Simulation summary

[PW91] hexagonal diamond Si in No. 194: volume per atom = 20.4 Å³/atom [experiment: Si (Fd-3m): volume 20.02 Å³/atom (298 K, diffraction)]
[RPBE] YIn2Al2N5 in Cm, -2% uniaxial strain along [010]: harmonic mean of the directional hole effective masses = 1.259 m_0
[GLLB-SC] Li3As in P6/mmm: harmonic mean of the directional hole effective masses = 0.664 m_0
[DFT (PBEsol)] hexagonal Zn2STe in No. 186 (remark: without LO-TO splitting): highest phonon wavenumber at q = 0 (without LO–TO splitting) = 324 cm⁻¹
[PET-OMAD-S (machine-learned potential)] Ga3As2Sb in I-4m2: lowest zone-center optical phonon frequency (negative if imaginary) = 60.75 cm⁻¹
[DFT (PBEsol)] hexagonal Ti2Co2GeSi in No. 174, +1.5% [0001] uniaxial strain: mean density of states in a window of roughly ±0.4 eV centred on EF = 0.743 states/eV per atom, strain energy Es = 1.590 meV per atom, σ (uniaxial, tension positive) = 2.994 GPa
[DFT (PBE)] monoclinic Au3CuSn4 in No. 12, biaxial ε∥ = -2%, (001) plane: mean density of states in a window of roughly ±0.2 eV centred on EF = 0.346 states/eV per atom, strain energy Es = 5.491 meV per atom, average in-plane stress (tensile positive) = -1.973 GPa
[PET-OMat-S (machine-learned potential)] tetragonal YAlO3 in No. 140, under 2 GPa: enthalpy difference with respect to the R-3c structure = 21.73 meV per atom
[DFT-LDA] SiTa in I-4m2: mean density of states in a window of roughly ±0.2 eV centred on EF = 0.506 states/eV per atom
[DFT (PBEsol)] hexagonal CuIr in No. 187: bulk modulus = 266 GPa
[DFT (PBE)] Hf2Sn2TeS3Se4, atomically thin sheet: CBM depth below vacuum = 5.72 eV
[DFT-LDA] orthorhombic GeZrO4 in No. 65: volume per atom = 10.8 Å³/atom [experiment: GeZrO4 (I41/a): volume 10.41 Å³/atom (diffraction)]
[PET-OMAD-S (machine-learned potential)] monoclinic SnGeO4 in No. 13, biaxial ε∥ = -1.2%, (100) plane: strain energy Es = 2.970 meV per atom, average in-plane stress (tensile positive) = -3.778 GPa
[rev-vdW-DF2] tetragonal Sr2TiRuO6 in No. 87: mean density of states in a window of roughly ±0.2 eV centred on EF = 0.276 states/eV per atom, spin polarisation near the Fermi level = -66.01 %, largest local magnetic moment (spin contribution) = 1.373 Bohr magnetons
[SevenNet-0 (machine-learned potential)] orthorhombic BaPbZr2O6 in No. 25, +0.5% [010] uniaxial strain: volume per atom = 15.4 Å³/atom
[DFT-LDA] cubic ScAg2In in No. 225: calculated bandgap = 0.00 eV